First-principles data

| crystal | space group | case | experiment | functional | remark | volume [Å³/atom] |
|---|---|---|---|---|---|---|
| Ba2UCu2S5 | C2/m | - | - | PBEsol | - | 22.1 |
| ordered AgBTe$_{0.25}$S$_{0.25}$Se$_{1.5}$ | P1 | - | - | r2SCAN | - | 19.2 |
| 1T''-vanadium ditelluride | C2/m | biaxial ε$_∥$ = +1%, (010) plane | - | BEEF-vdW | - | 26.1 |
| CsBrCl$_2$ (cesium dichlorobromide) | P6$_3$/mmc | biaxial ε$_∥$ = +3%, (0001) plane | - | r2SCAN | - | 52.0 |
| Fe3 In1 Sn2 | P6/mmm | - | - | MACE-MPA-0 (machine-learned potential) | not the ground state | 18.1 |
| C4F6 | R-3m | at 1.5 GPa | - | LDA | - | 11.1 |
| Ge2 Ir1 La1 Mg1 | F222 | I$\bar{4}$m2 ordered phase | - | MACE-MPA-0 (machine-learned potential) | - | 19.8 |
| Al2 In3 N3 Sb2 | Imm2 | - | - | PET-OMat-S (machine-learned potential) | - | 20.2 |
| Ba1 Fe1 Ge1 O6 | P312 | - | - | SevenNet-l3i5 (machine-learned potential) | - | 14.3 |
| La$_2$CuO$_4$ (lanthanum cuprate) | Cmce | - | volume 13.63 Å³/atom (diffraction) | PBEsol | - | 13.3 |
| Cu2 Ge1 S1 Te3 Zn1 | Cm | - | - | PBEsol | - | 24.3 |
| Cd1 Pb5 Se1 Te5 | P3m1 | biaxial ε$_∥$ = -2.4%, (0001) plane | - | PBEsol | - | 30.7 |
| C$_4$H$_4$O$_2$ | P2$_1$ | - | volume 10.46 Å³/atom (154 K, diffraction) | rVV10 | - | 9.9 |
| C4H9NO4Se | Pc | at 4.5 GPa | - | r2SCAN+D3(BJ) | - | 8.2 |
| Hf1 S6 V1 Zr1 | R3 | - | - | r2SCAN+D3(BJ) | - | 20.7 |
| Cd2Hg6S5Te3 | P3m1 | - | - | r2SCAN | - | 29.4 |
| ordered GeS$_{0.5}$Te$_{0.5}$ | R3m | - | - | optB86b-vdW | - | 23.8 |
| CdAl2SnO6 | P-3m1 | +1% biaxial strain in the (0001) plane | - | r2SCAN+D3(BJ) | - | 11.4 |
| zircon-type ScVO4 | I41/amd | - | volume 11.79 Å³/atom (296 K, diffraction) | PBEsol | - | 11.6 |
| Ag3 Cu1 Ti4 Zr4 | I4mm | - | - | SevenNet-l3i5 (machine-learned potential) | - | 18.9 |
| F6 Tl2 W1 | P$\bar{3}$m1 | - | - | CHGNet 0.3.0 (machine-learned potential) | - | 18.0 |
| AlGa3TeSeS2 | P1 | - | - | HSE06+D3 | - | 25.0 |
| Ca1 O3 Zn2 | Immm | - | - | r2SCAN | - | 11.5 |
| Ag2 Se1 Si1 Te2 | Cmc2$_1$ | biaxial ε$_∥$ = -1.6%, (100) plane | - | PET-OMat-S+D3(BJ) (machine-learned potential) | - | 27.3 |
| stannite Ag$_2$ZnSiSe$_4$ | I$\bar{4}$2m | biaxial ε$_∥$ = -0.5%, (001) plane | - | PBEsol | - | 23.4 |
| Cl7 Fe1 Te1 | P1 | at 8 GPa | Cl7 Fe1 Te1 (P1) at ambient pressure: volume 29.35 Å³/atom (diffraction) | PET-OMat-S+D3(BJ) (machine-learned potential) | - | 21.3 |
| Au1 Ti1 Tl2 | P4/mmm | - | - | r2SCAN | - | 20.5 |
| ordered CaSrSi$_{0.5}$Ge$_{0.5}$ | P$\bar{4}$m2 | at 4.5 GPa | - | r2SCAN | - | 30.5 |
| TiS$_2$ (titanium disulfide) | C2/m | - | TiS2 (P-3m1): volume 19.14 Å³/atom (diffraction) | GFN1-xTB (tight binding) | - | 21.0 |
| KAu2P | I-42d | +1.5% biaxial strain in the (001) plane | - | HSE06 | doubtful | 32.3 |
| Co1 Ni2 Ta1 | Amm2 | biaxial ε$_∥$ = +1.5%, (001) plane | - | CHGNet 0.3.0 (machine-learned potential) | - | 12.3 |
| Ag5 Cl4 F1 | I4/mmm | - | - | PBEsol | - | 20.4 |